Calculated properties

DFT-r2SCAN gives ordered Al0.5Ga0.5N (P4/mmm, #123) (under uniaxial strain of +1% in the [110] direction) a static permittivity of 30.6. DFT-PBE predicts that CaSe (Fm-3m) (on the lattice of CaS) has a static permittivity of 10.5. As measured, unstrained CaSe (Fm-3m) has a static permittivity of 7.8. PBE+D3 predicts that NaCl (Fm-3m) (on the lattice of NaBr) has a static permittivity of 15.5. Measurements on unstrained NaCl (Fm-3m) find a static permittivity of 5.9. DFT-r2SCAN gives vacancy-ordered double perovskite rubidium hexachlorostannate(IV) (Fm-3m, #225) a static permittivity of 6.4. DFT-PBE gives ordered CaS0.5Se0.5 (P-6m2, #187) a static permittivity of 8.5. DFT-PBEsol predicts that half-Heusler HfCoBi has a static permittivity of 27.9. DFT-r2SCAN predicts that Si2GeN4 (P1, #1) (under uniaxial strain of -0.5% in the [010] direction) has a static permittivity of 8.1. DFT-r2SCAN gives Ge2SiN4 (Cc) (-1% uniaxial strain along [010]) a static permittivity of 10.2.